First-principles data

Calculations on CsTlSrPbF6 [Cmcm, no. 63] with PBE0 yield a calculated Eg of 3.44 eV.
Calculations on Cu2AlSi4O11(OH) [P1, no. 1] with r²SCAN+U+rVV10 yield an exfoliation energy normalised by in-plane area of 17.7 meV/Å² and an exfoliation energy without dispersion correction of 4.4 meV/Å².
With HSE06+D3, we obtain for rubidium auride [Cmcm, no. 63] an average volume per atom of 33.7 Å³ per atom. When RbAu (Pm-3m) is measured, the volume is 34.41 Å³/atom (293 K, diffraction).
Calculations on a (22-1)-oriented surface of manganese palladium sulfide (MnPd15S16) [C2/m, no. 12] with DFT-r2SCAN yield a surface energy of 0.91 J/m2.
Calculations on indium niobium molybdenum oxide (InNb2MoO6) [Amm2, no. 38] with DFT-r2SCAN yield an average volume per atom of 15.2 Å³ per atom.
With DFT-r2SCAN, we obtain for thallium tantalum oxide (Tl3TaO4) [Imm2, no. 44] an average volume per atom of 21.5 Å³ per atom.
Calculations on a (131)-oriented surface of manganese iron boride (MnFeB) [Fmmm, no. 69] with DFT-r2SCAN yield a surface energy of 2.45 J/m2.
With r²SCAN+rVV10, we obtain for chalcopyrite copper indium sulfide a K0 of 77 GPa. Experiment gives CuInS2 (I-42d) a bulk modulus of 71.1 GPa (chalcopyrite).